Simulation summary

Pt6 S1 Te5 (R32) (constrained to the Pd6Te5S lattice) was studied in GGA-PBEsol, where its mean distance to the nearest neighbour equals 2.697 Å and its mean distance from the Pt site to its 8 nearest neighbours equals 2.758 Å.
U2IrC2 (I4/mmm) was studied in r²SCAN, where its density of states within about 0.2 eV of the Fermi level equals 0.766 states/eV per atom, its spin polarisation near the Fermi level equals 66.99 % and its largest spin moment on one atom equals 1.151 μB.
Cl1 O4 Sc2 Sm1 (P4/mmm) was studied in r²SCAN, where its volume equals 15.4 Å³/atom.
Within MACE-MPA-0 (machine-learned potential), Ag1 Al4 Ni1 Pt2 (Pmmm) (remark: doubtful: it relaxed to a cell whose proportions differ from the given one's by over 8%) is found to have a shear modulus (Hill average) of 40.88 GPa, a Young's modulus (Hill average) of 113.0 GPa, a Poisson's ratio (Hill average) of 0.382, a longitudinal speed of sound in a polycrystal of 4.706 km/s, a transverse speed of sound in a polycrystal of 2.059 km/s and an elastic Debye temperature of 285.1 K.
C3 Si1 Ta1 V1 (P3m1) (under uniaxial strain of +1% in the [1-100] direction, other dimensions fixed) was studied in r²SCAN, where its density of states within about 0.2 eV of the Fermi level equals 0.435 states/eV per atom, its energy relative to the unstrained cell equals 1.308 meV/atom and its uniaxial stress, positive in tension equals 3.586 GPa.
Within r²SCAN, Mg5 S4 Te2 Zn1 (P3m1) is found to have a volume of 25.4 Å³/atom.
Within HSE, Cu7 Nb1 (Fm-3m) (remark: doubtful) is found to have a longitudinal speed of sound in a polycrystal of 4.574 km/s, a transverse speed of sound in a polycrystal of 2.195 km/s and an elastic Debye temperature of 311.3 K.
C2 Mn4 Pt1 V1 (Immm) was studied in PBEsol+DMFT, where its largest lasting moment of a d shell in the paramagnet equals 0.489 μB, its largest instantaneous moment of a d shell equals 2.009 μB and its mass enhancement of the quasiparticles equals 1.536.
Within rev-vdW-DF2, Br2 S1 Sr2 (R-3m) is found to have a mean electron mass of 0.75 m_e.
Within LAK, As1 Br2 Cl1 Sr3 (P4/mmm) is found to have a computed band gap of 1.96 eV.
Within LDA, Co3 V1 (Pm-3m) (+0.8% biaxial strain parallel to (001)) is found to have a volume of 10.2 Å³/atom. Experimentally, unstrained Co3 V1 (P6/mmm) has a volume of 11.21 Å³/atom (diffraction).
Within r²SCAN, Br5 Cu1 K4 (R3m) is found to have an energy of formation of -1.55 eV/atom.